DFT results

With LDA+SOC, we obtain for Hf<sub>3</sub>NbC<sub>2</sub>N<sub>2</sub> (No. 25) a density of states within about 0.2 eV of the Fermi level of 0.248 states/eV per atom.

Calculations on Sc3PdAl3Si2 (P-62m) with GGA-PBEsol yield a lowest optical phonon at the zone centre (negative if imaginary) of 142.0 cm⁻¹, a resistivity from phonons at 300 K (in the basal plane) of 33.16 μΩ cm, a resistivity from phonons at 300 K (along c) of 56.96 μΩ cm, an electron-phonon coupling constant λ of 0.357 and an electrons' mean free path at 300 K of 6.178 nm.

Calculations on IrRhZnAl (No. 216) (-0.8% isotropic strain within the (110) plane) with SevenNet-l3i5 (machine-learned potential) yield a volume of 13.7 Å³ per atom.

Calculations on Na<sub>2</sub>AuH<sub>5</sub> (No. 107) with r²SCAN yield a calculated band gap of 1.18 eV.

Calculations on LaAu5 (P6/mmm) with PET-OMat-S (machine-learned potential) (remark: without LO-TO splitting) yield a highest zone-center phonon of 181 cm⁻¹.

With PET-OMAD-S (machine-learned potential), we obtain for AuPd2 (Immm) a shear modulus (Hill average) of 44.01 GPa, a Young's modulus (Hill average) of 122.0 GPa, a Poisson's ratio (Hill average) of 0.386, a longitudinal speed of sound in a polycrystal of 4.003 km/s, a transverse speed of sound in a polycrystal of 1.723 km/s and an elastic Debye temperature of 233.5 K.

With r²SCAN+rVV10, we obtain for hexagonal GeSb4Te7 (P-3m1) (+1.6% uniaxial strain along [1-100]) an energy relative to the unstrained cell of 1.550 meV/atom and a uniaxial stress, positive in tension of 0.986 GPa.

With HSE, we obtain for PdNi<sub>2</sub>AgCu<sub>2</sub> (No. 65) (remark: doubtful) a bulk modulus of 89 GPa.

Calculations on InRu<sub>2</sub>Al<sub>3</sub> (No. 123) with HSE yield an elastic constant C33 of 131.3 GPa, an elastic constant C44 of 80.72 GPa, a Poisson's ratio (Hill average) of 0.264, a longitudinal speed of sound in a polycrystal of 5.683 km/s, a transverse speed of sound in a polycrystal of 3.220 km/s and an elastic Debye temperature of 431.9 K.

With GGA-PBEsol, we obtain for BaSr<sub>3</sub>I<sub>4</sub>Br<sub>4</sub> (No. 6) an electron effective mass of 0.48 electron masses.

With PET-OMat-S (machine-learned potential), we obtain for CdAl<sub>4</sub>Sb<sub>4</sub>S (No. 160) a volume of 29.4 Å³ per atom.

With SevenNet-0 (machine-learned potential), we obtain for LiCa<sub>4</sub>Al<sub>3</sub>N<sub>6</sub> (No. 229) a shear modulus (Hill average) of 15.62 GPa, a Young's modulus (Hill average) of 41.49 GPa, an elastic constant C11 of 74.44 GPa, an elastic constant C12 of 23.05 GPa, an elastic constant C44 of 11.07 GPa and a Poisson's ratio (Hill average) of 0.328.

Calculations on La<sub>6</sub>Sb<sub>3</sub>Se<sub>2</sub>S (No. 12) (uniaxial [010] strain of -3%) with GGA-PBEsol yield a density of states within about 0.4 eV of the Fermi level of 0.443 states/eV per atom, an energy relative to the unstrained cell of 15.67 meV/atom and a uniaxial stress, positive in tension of -5.884 GPa.

With r²SCAN, we obtain for Sc<sub>3</sub>Ru<sub>2</sub>Tl (No. 123) a formation energy of -0.59 eV per atom.

With MACE-MPA-0 (machine-learned potential), we obtain for CdMnCr4Se8 (F-43m) a volume of 22.5 Å³ per atom.

When Ba2BiNbO6 (double perovskite, R-3) is measured, the band gap is 2.8 eV (film, 300 K, UV-vis-NIR absorption). With GGA-PBEsol, we obtain for Ba<sub>2</sub>BiNbO<sub>6</sub> (No. 148) (+1% isotropic strain within the (0001) plane) a calculated band gap of 2.08 eV.